matlockite-type BiOI: theory against experiment

Debye temperature: lab: 146 K (single crystal, calorimetric, relaxation calorimetry) | calculated: r2SCAN+rVV10 191 K
Lattice constant a: lab: 3.996 Å (powder); 3.999 Å (powder XRD) | calculated: HSE06 3.985 Å; PBE 4.031 Å; PBE0 3.985 Å; optB86b-vdW 4.01 Å; PBEsol 3.976 Å; HSE06+D3 3.945 Å; r²SCAN 4.005 Å; vdW-DF3-opt2 4.009 Å; r2SCAN+D3(BJ) 3.994 Å; rev-vdW-DF2 4.015 Å; revPBE+D3 3.999 Å; r2SCAN0 3.976 Å; vdW-DF-cx 3.993 Å; LDA 3.945 Å
Density: lab: 7.922 g/cm³ | calculated: vdW-DF-cx 8.04 g/cm³; PBE+D3(BJ) 8.005 g/cm³; r2SCAN+rVV10 7.94 g/cm³; r²SCAN 7.58 g/cm³; rVV10 7.662 g/cm³; vdW-DF3-opt2 7.93 g/cm³; r2SCAN+D3 7.91 g/cm³; r2SCANh 7.63 g/cm³; HSE06+D3 8.39 g/cm³; optB86b-vdW 7.89 g/cm³; r2SCAN+D4 7.83 g/cm³; r2SCAN+D3(BJ) 7.917 g/cm³; rev-vdW-DF2 7.85 g/cm³
Volume: lab: 24.34 Å³/atom (295 K, diffraction); 24.16 Å³/atom (diffraction) | calculated: PBEsol 24.54 Å³/atom; HSEsol 24.4 Å³/atom; rVV10 25.42 Å³/atom; HSE06 26.59 Å³/atom; MS2 25.6 Å³/atom; PBE+D3(BJ) 24.33 Å³/atom; PET-OMAD-S+D3(BJ) (machine-learned potential) 22.52 Å³/atom; r2SCAN+rVV10 24.53 Å³/atom; PBE 28.15 Å³/atom; revPBE+D3 23.87 Å³/atom; r²SCAN 25.71 Å³/atom; r2SCAN+D3(BJ) 24.59 Å³/atom; LDA 23.34 Å³/atom; SCAN 25.46 Å³/atom
Lattice constant c: lab: 9.149 Å (PbFCl type, 298 K); 9.14 Å (PbFCl type); 9.128 Å (tetragonal); 9.153 Å (powder) | calculated: optB88-vdW 9.314 Å; LDA 9.001 Å; HSE06 10.05 Å; r²SCAN 9.611 Å; vdW-DF2 9.755 Å; r2SCAN+D4 9.357 Å; r2SCAN+D3 9.282 Å; PBE 10.39 Å; PBE0 10.07 Å; MS2 9.654 Å; PBEsol 9.312 Å; LAK 9.677 Å; revPBE+D3 8.955 Å; rev-vdW-DF2 9.212 Å
Direct gap: lab: 1.94 eV (smallest direct gap, 298 K, optical absorption) | calculated: HSE06, on the r2SCAN+rVV10 structure 2.63 eV; G0W0 from PBE, on the r2SCAN+rVV10 structure 2.85 eV; optB86b-vdW 1.79 eV; GW (G0W0 from LDA) 2.85 eV; PBEsol 1.83 eV; revPBE+D3(BJ) 1.81 eV; LDA+U 1.80 eV; LAK 2.16 eV; PBE0 3.39 eV; LDA 1.71 eV; GW (G0W0 from PBE) 2.70 eV; HSE06 2.63 eV; PBE 1.86 eV; GW (G0W0 from PBEsol) 2.70 eV
Band gap: lab: 1.89 eV (matlockite (PbFCl type), single crystal, indirect); 1.8 eV (PbFCl type, approximate) | calculated: PBE 1.60 eV; r²SCAN 1.88 eV; PBE0 2.97 eV; GW (G0W0 from PBE) 2.46 eV; QSGW, on the r2SCAN+rVV10 structure 2.94 eV; HSE06 2.32 eV; GW (G0W0 from PBEsol) 2.49 eV; GW (G0W0 from LDA) 2.63 eV; LDA 1.45 eV; mBJ 2.37 eV; TASK, on the r2SCAN+rVV10 structure 2.59 eV; an optimally tuned hybrid with spin-orbit coupling, on the r2SCAN+rVV10 structure 2.32 eV; r2SCAN0, on the r2SCAN+rVV10 structure 3.22 eV; PBEsol 1.53 eV